Simulation summary

HSE06@PBE run on ordered Ga0.25Al0.75N [P-43m, No. 215], +0.8% biaxial strain in the (001) plane finished: theoretical smallest direct gap = 4.576 eV [observed: Ga0.25Al0.75N (alloy, wurtzite, P63mc): band gap = 5.25 eV (film, 300 K, deep-UV photoluminescence)]
PBE0 run on ordered Sn0.5Ge0.5N [P2_1/c, No. 14] finished: theoretical smallest direct gap = 2.974 eV